Calculated properties

r2SCAN+U run on NiCoIr2O6 (Pmmm) finished: volume = 10.4 Å³ per atom
DFT-r2SCAN run on CrZrSi (P-62m) finished: volume = 16.1 Å³ per atom
r2SCAN+rVV10 run on VSc₂CoN₄ (P-1) finished: volume = 10.9 Å³ per atom
r2SCAN+U run on Al₃FeCu₄O₈ (R-3m) finished: volume = 10.3 Å³ per atom
DFT-r2SCAN run on Be₈Pd₇Fe (Fd-3m) finished: volume = 10.8 Å³ per atom
r2SCAN+U run on Cu3VO4 (I-42m) finished: volume = 11.5 Å³ per atom
DFT-r2SCAN run on KF (Cmcm), no spin finished: volume = 17.4 Å³ per atom [experimental value: KF (Fm-3m): volume = 19.11 Å³/atom (diffraction)]
r2SCAN+U+rVV10 run on MoSeF₉ (P6₃) finished: volume = 14.4 Å³ per atom
DFT-HSE06 run on Sr2MgIrO6 (I4/m) finished: volume = 12.2 Å³ per atom
DFT-r2SCAN run on Rh₂Y₃Sb₃ (R-3m) finished: volume = 23.7 Å³ per atom
DFT-r2SCAN run on Cu₂Ca₂O₅ (Pna2₁) finished: volume = 12.8 Å³ per atom
r2SCAN+rVV10 run on Mo₂SnSe₅ (P2₁) finished: volume = 22.7 Å³ per atom
r2SCAN+rVV10 run on Cu₅Ge₂Sb₅ (P3), no spin finished: volume = 21.5 Å³ per atom
DFT-r2SCAN run on Zn₂Mn₆CN (P4/mmm) finished: volume = 12.6 Å³ per atom
r2SCAN+rVV10 run on In₂WO₇ (Pna2₁) finished: volume = 11.2 Å³ per atom
r2SCAN+rVV10 run on ZrGaBiO₅ (P-1) finished: volume = 12.8 Å³ per atom